Computed values

Calculations on the (110) surface of WGeSi in I4mm (9.3 Å film) with PET-OMat-S (machine-learned potential) yield a surface energy σ of 1.71 J m⁻².
With mBJ, we obtain for selenium on the iodine site in paraelectric antimony sulfoiodide (1 in 8) a total spin moment per cell of 1 Bohr magnetons and a max. atomic spin moment m$_{s}$ of 0.542 Bohr magnetons.
With HSE06@PBE, we obtain for the (11-20) facet of cadmoselite (cadmium selenide) (6.5 Å film) a VBM depth below vacuum of 6.38 eV. As measured, CdSe (P63mc) has an ionisation energy of 6.62 eV (photoemission).
Calculations on a (1 1 0)-oriented cubic aluminum antimonide surface (6.5 Å film) with HSE06 yield an electron affinity (EA) of 4.85 eV. In experiments on it, the electron affinity is 3.6 eV ((110) face, photoelectric threshold minus the band gap).
With PBEsol, we obtain for TaSiC$_{2}$ in P3m1, trigonal a lattice parameter a of 3.199 Å and a lattice constant c of 16.45 Å.
Calculations on a slab model of the (100) surface of HfTi$_{2}$ intermetallic (about 7 Å thick ({111} on the underlying cubic axes), with Nb for the outermost Ti) with r2SCAN yield a density of electronic states g(E) within roughly 0.2 eV on either side of the Fermi level of 1.416 states/eV per atom.
Calculations on Lu4Se3S in Pm-3m with PET-OMAD-S (machine-learned potential) yield a bulk modulus B$_{0}$ of 86 GPa.
Calculations on a 2D sheet of tantalum vanadium sulfide TaVS$_{5}$ in Pmm2, orthorhombic (2 layers) with r2SCAN+D3(BJ) yield a cleavage energy E$_{cl}$ of 0.26 J m⁻².